DFT results

| Formula | Symmetry | System | Method | Remark | Result | expt. |
|---|---|---|---|---|---|---|
| rhombohedral Ta$_2$GaC | #166 | - | DFT-PBEsol | - | atomic volume 14.2 A^3/atom | - |
| rhombohedral FeZnPb$_2$O$_6$ | #146 | uniaxial strain ∥ [0001]: -1.5% | DFT (r2SCAN) | - | avg. transverse strain ε$_T$ 0.413 % | - |
| orthorhombic CrAg$_2$ | #63 | - | PBEsol+DMFT | not the ground state | long-time d-shell moment in the paramagnet (maximum over sites) 4.616 Bohr magnetons; maximum short-time (τ = 0) d-shell moment 4.661 Bohr magnetons | - |
| orthorhombic MoCoPt$_2$ | #25 | UUDD spin arrangement | DFT-PBEsol | - | density of states N(E) averaged over approximately E$_F$ ± 0.4 eV 1.030 states/eV per atom; highest spin moment of any atom 1.683 Bohr magnetons; ΔE with respect to the parallel-spin start 20.51 meV per Co atom | - |
| Ba2CoOsO6 | Fm-3m | - | BEEF-vdW | not the ground state | formation energy from the elements -1.85 eV/atom | - |
| tetragonal V$_3$PdCu | #107 | -3% (001) biaxial strain | PET-OMat-S (machine-learned potential) | - | energy relative to the unstrained structure 14.92 meV/atom; ⟨σ$_∥$⟩ (tension positive) -5.626 GPa | - |
| UPt2Sn | P63/mmc | +1.6% biaxial strain in the (0001) plane | BEEF-vdW | doubtful | energy relative to the unstrained structure 3.514 meV/atom; ⟨σ$_∥$⟩ (tension positive) 1.691 GPa | - |
| rhombohedral BaAl$_2$HfO$_6$ | #155 | - | hybrid DFT (HSE06) | - | CBM effective mass 0.54 m0 | - |
| phenacite-type Zn$_2$GeO$_4$ | - | - | B3LYP | - | calculated energy gap 4.18 eV | band gap = 4.68 eV |
| tetragonal Sr$_2$ZrPt$_3$Sb$_4$ | #115 | +2.4% (001) biaxial strain | hybrid DFT (HSE06) | - | calculated energy gap 0.00 eV | - |
| orthorhombic Fe$_2$AlB$_2$ | #65 | shear strain of +5.4% between the [100] and [001] directions | DFT (r2SCAN) | doubtful | energy relative to the unstrained structure 15.15 meV/atom; tangential stress 9.915 GPa | - |
| zinc-blende SiGe | - | uniaxial strain ∥ [001]: +2% | Tersoff (force field) | - | atomic volume 21.5 A^3/atom | - |
| monoclinic C$_7$H$_5$F$_2$NO | #4 | at 4 gigapascals | r2SCAN+D3(BJ) | - | a-axis lattice constant 4.258 Å; b-axis lattice constant 8.223 Å; cell parameter along the c axis 7.583 Å; crystallographic density D$_x$ 1.975 g/cm^3; mean distance to the closest neighbouring atom 1.168 Å; minimum first-shell coordination distance d$_{min}$ of F 1.343 Å | C7H5F2NO (P21): a = 4.468, b = 8.486, c = 8.881 Å (single crystal, 123 K, single-crystal X-ray diffraction, on the paper's own axes) |
| cubic Rh$_7$Co | #225 | - | DFT-PBEsol | not the ground state | formation energy from the elements 0.04 eV/atom | - |
| tetragonal Ta$_3$Ru | #123 | -1.5% (001) biaxial strain | MACE-MPA-0 (machine-learned potential) | - | energy relative to the unstrained structure 10.62 meV/atom; ⟨σ$_∥$⟩ (tension positive) -6.584 GPa | - |
| hexagonal WAu$_5$ | #189 | +2.4% (0001) biaxial strain | DFT-PBEsol | - | atomic volume 17.3 A^3/atom | - |